Calculated properties

B27 TiSi, under 4 GPa
functional: DFT-PBE
a-axis lattice constant: 6.460 Å
lattice parameter b: 3.621 Å
length of lattice vector c: 4.968 Å
density: 4.342 g cm⁻³
average nearest-neighbor distance: 2.467 Å
minimum distance from Si to its nearest neighbors: 2.387 Å
measured: TiSi (FeB type, Pnma) at ambient pressure: density = 4.34 g/cm³; TiSi (Pnma): a = 6.55, b = 3.64, c = 4.99 Å (published cell of synthetic TiSi, on the paper's own axes)

Pb8S2Se3Te3 [Pmm2]
functional: DFT-PBEsol
calculated Eg: 0.50 eV

InGa5P3As3 [Cm], (001) in-plane biaxial strain of -0.75%
functional: HSE06@PBE
calculated minimum direct band gap: 1.500 eV

CoPd2Fe [P2/m]
functional: DFT-PBEsol
density: 10.47 g cm⁻³
average nearest-neighbor distance: 2.622 Å
a-axis lattice constant: 4.512 Å
lattice parameter b: 2.674 Å
length of lattice vector c: 4.566 Å
angle between the a and c axes of the conventional cell: 109.3 °

Mn6AuAlC2 [P4/mmm]
functional: DFT-PBEsol
electronic density of states near the Fermi level (within about 0.2 eV): 0.666 states/eV per atom
electron spin polarization in an energy window around EF: -8.65 %
arithmetic mean of the Voigt and Reuss shear moduli: 114.9 GPa
Young's modulus (Voigt–Reuss–Hill average): 290.9 GPa
C11: 434.5 GPa
C12: 106.8 GPa

BaPbSn2O6 [P4/mmm], -1.6% biaxial strain in the (001) plane
functional: SevenNet-0 (machine-learned potential)
energy relative to the unstrained structure: 6.942 meV per atom
half-trace of the in-plane stress tensor (compression negative): -4.980 GPa

CsBSe3 [P21/c], uniaxial strain ε = -2% along [010]
functional: DFT-PBEsol
energy relative to the unstrained structure: 0.722 meV per atom
σ_uniaxial (tensile > 0): -0.405 GPa

AuInO2 [R-3m], -3% uniaxial strain along [11-20], other dimensions held
functional: DFT (r2SCAN)
energy relative to the unstrained structure: 8.547 meV per atom
σ_uniaxial (tensile > 0): -6.021 GPa

YAl3In2N6 [P3m1]
functional: DFT-PBE
electron band mass: 0.41 m₀

NbPF [P-6m2]
functional: PET-MAD-S 1.6 (machine-learned potential)
remark: doubtful: it includes the strain energy of another functional's geometry
formation enthalpy: -1.16 eV atom⁻¹

MoReP2 [P-3m1]
functional: DFT-PBE
lowest zone-center optical phonon frequency (negative if imaginary): 84.38 cm^-1

SnSe, sheet
functional: SevenNet-0 (machine-learned potential)
lowest zone-center optical phonon frequency (negative if imaginary): 37.94 cm^-1

HfTi2IrSi4 [Pm]
functional: DFT-PBEsol
minimum distance from Ti to its nearest neighbors: 2.507 Å
distance from titanium to the furthest atom in its first coordination sphere: 2.772 Å

GaAlAs2 [Cm]
functional: PET-MAD-S 1.6 (machine-learned potential)
formation enthalpy: -0.52 eV atom⁻¹

YLuTa2O8 [P2], (001) in-plane biaxial strain of +3%
functional: MACE-MPA-0 (machine-learned potential)
average volume per atom: 13.1 Å3/atom

SrPbZrTiO6 [I-4]
functional: DFT (LDA)
remark: doubtful
electron band mass: 0.76 m₀

Cu2InGaO4 [P-3m1]
functional: PBE0
calculated Eg: 1.97 eV

Cu [Fd-3m]
functional: DFT-PBEsol
electronic density of states near the Fermi level (within about 0.2 eV): 0.337 states/eV per atom

KSrFe4As4 [C2/m], uniaxial strain ε = -0.5% along [001]
functional: SevenNet-0 (machine-learned potential)
average volume per atom: 19.1 Å3/atom

Mn2PBr [P3m1], on the lattice of Mn2PI
functional: rVV10
average nearest-neighbor distance: 2.398 Å
average distance from the Br site to its 3 nearest neighbors: 2.658 Å

Rb2K2PCl [R-3m]
functional: DFT-PBE
remark: doubtful
electronic density of states near the Fermi level (within about 0.2 eV): 0.200 states/eV per atom

ZnSiN2 [P3m1], (0001) in-plane biaxial strain of +1.2%
functional: DFT-PBE
a-axis lattice constant: 3.109 Å
length of lattice vector c: 5.245 Å
density: 4.593 g cm⁻³
average nearest-neighbor distance: 1.800 Å
minimum distance from Zn to its nearest neighbors: 1.967 Å
distance from zinc to the furthest atom in its first coordination sphere: 2.129 Å

Mg3P2 [Pn-3m], (111) in-plane biaxial strain of +0.75%
functional: DFT-PBE
energy relative to the unstrained structure: 0.930 meV per atom
half-trace of the in-plane stress tensor (compression negative): 0.903 GPa

Rb4MnGe2O7 [P-1]
functional: PBE+U
max. atomic spin moment ms: 4.570 Bohr magnetons